[hybrid DFT (HSE06)] Hg₃Zn₅S₆Se₂ (P3m1): theoretical width of the largest electronic gap close to EF = 0.700 eV, theoretical E_LUMO − E_HOMO = 0.700 eV
[HSE12] Ga5Al2Sb7 (R3m): theoretical width of the largest electronic gap close to EF = 1.199 eV, theoretical E_LUMO − E_HOMO = 1.199 eV
[DFT-LDA] 8H-SiC (P6₃mc): theoretical width of the largest electronic gap close to EF = 1.727 eV, theoretical E_LUMO − E_HOMO = 1.727 eV [experiment: band gap 2.8 eV (8-layer polytype, optical)]
[DFT-LDA] Ge7S3Se2Te2 (P1): theoretical width of the largest electronic gap close to EF = 0.396 eV, theoretical E_LUMO − E_HOMO = 0.396 eV
[hybrid DFT (HSE06)] HCrO₂ (Pc): theoretical width of the largest electronic gap close to EF = 4.581 eV, theoretical E_LUMO − E_HOMO = 4.581 eV, largest local spin magnetic moment μ_spin = 2.583 μB [experiment: HCrO2 (phase not stated): optical gap 3.0 eV (n-type inner layer of passive film on Cr, pH 8.5 buffer, photocurrent spectroscopy)]
[hybrid DFT (HSE06)] GaAl5P5As (P3m1): theoretical width of the largest electronic gap close to EF = 1.985 eV, theoretical E_LUMO − E_HOMO = 1.985 eV
[hybrid DFT (HSE06)] Mg₂Cd₂SeTe₃ (R3m), substitutional Hg impurity at the Cd site (Hg_Cd) (next to 4 Te), 1 in 8: theoretical width of the largest electronic gap close to EF = 1.425 eV, theoretical E_LUMO − E_HOMO = 1.425 eV
[HSE06+D3(BJ)] indium iron selenide In₇FeSe₈ (P3m1), close pair: theoretical width of the largest electronic gap close to EF = 0.456 eV, net μ_spin per cell = 8 μB, largest local spin magnetic moment μ_spin = 3.559 μB
[hybrid DFT (HSE06)] SrYCuSeTe2 (Cmcm), Hg substituting for Cu, 1 in 6: theoretical width of the largest electronic gap close to EF = 0.847 eV, theoretical E_LUMO − E_HOMO = 0.000 eV
[r2SCAN+rVV10] manganese iron tantalum oxide Mn₂FeTaO₆ (R3): theoretical width of the largest electronic gap close to EF = 0.923 eV, theoretical E_LUMO − E_HOMO = 0.923 eV
[PBEsol+D3] Bi₂Sb₂STe₅ (Cm), neutral Sb vacancy defect (Vac_Sb) (site 2 of 2), 30-atom cell: theoretical width of the largest electronic gap close to EF = 0.615 eV, theoretical E_LUMO − E_HOMO = 0.000 eV
[vdW-DF-cx] chalcopyrite MgSiAs₂, substitutional Sn impurity at the As site (Sn_As), 12.5% Sn (remark: doubtful): theoretical width of the largest electronic gap close to EF = 0.229 eV [experiment: undoped MgSiAs2 (I-42d): optical gap 1.83 eV (at an unstated temperature)]
[DFT (PBEsol)] gallium aluminum arsenide GaAl₃As₄ (I4̄2m), neutral Al vacancy defect (Vac_Al) (site 2 of 2), 32-atom cell (remark: doubtful): theoretical width of the largest electronic gap close to EF = 1.136 eV [experiment: undoped Ga0.25Al0.75As (alloy, F-43m): band gap 2.0 eV (300 K, indirect, Schottky barrier photoresponse)]
[TASK] calcium bismuth titanium oxide CaBi₂TiO₆ (R3), substitutional Hf impurity at the Bi site (Hf_Bi) (3-fold site), 1 in 6: theoretical width of the largest electronic gap close to EF = 1.980 eV, theoretical E_LUMO − E_HOMO = 1.683 eV
[DFT (PBEsol)] hafnium zirconium oxide Hf₃ZrO₈ (C2/m), substitutional Ge impurity at the Hf site (Ge_Hf) (site 1 of 2), 1 in 12: theoretical width of the largest electronic gap close to EF = 3.102 eV, theoretical E_LUMO − E_HOMO = 3.102 eV
[DFT (r2SCAN)] KMg4Sb3 (P4/mmm), Ca substituting for Mg, 1 in 16: theoretical width of the largest electronic gap close to EF = 1.099 eV, theoretical E_LUMO − E_HOMO = 1.099 eV
[DFT-LDA] lead tin selenide Pb₃SnSe₄ (Cmmm), substitutional Al impurity at the Pb site (Al_Pb) (site 1 of 2), 1 in 12: theoretical width of the largest electronic gap close to EF = 0.319 eV, theoretical E_LUMO − E_HOMO = 0.000 eV
[HISS+SOC] barium indium phosphide Ba₃In₂P₄ (C2/c), substitutional Ga impurity at the In site (Ga_In), 1 in 8: theoretical width of the largest electronic gap close to EF = 2.042 eV, theoretical E_LUMO − E_HOMO = 2.042 eV
[HSE12s] MgZn5S3Te3 (P3m1): theoretical width of the largest electronic gap close to EF = 1.207 eV, theoretical E_LUMO − E_HOMO = 1.207 eV
[hybrid DFT (HSE06)] CdHg3Zn2S6 (P3m1), neutral S vacancy (site 6 of 6), 36-atom cell: theoretical width of the largest electronic gap close to EF = 0.726 eV, theoretical E_LUMO − E_HOMO = 0.726 eV
[DFT (PBEsol)] Cs₄Au₂AsSb (Amm2), neutral Au antisite on the Sb site (Au_Sb), 32-atom cell: theoretical width of the largest electronic gap close to EF = 0.559 eV, theoretical E_LUMO − E_HOMO = 0.559 eV
[hybrid DFT (HSE06)] cadmium mercury selenide Cd₂HgSe₃ (Cm): theoretical width of the largest electronic gap close to EF = 0.896 eV, theoretical E_LUMO − E_HOMO = 0.896 eV
[r2SCAN+D3(BJ)-ATM] RhTe₆Cl₃ (R3̄c), substitutional S impurity at the Cl site (S_Cl), 1 in 12: theoretical width of the largest electronic gap close to EF = 1.248 eV, theoretical E_LUMO − E_HOMO = 0.000 eV
[HISS] Sn7ZnO8 (Amm2), neutral Sn vacancy (site 1 of 5), 32-atom cell: theoretical width of the largest electronic gap close to EF = 1.507 eV, theoretical E_LUMO − E_HOMO = 0.154 eV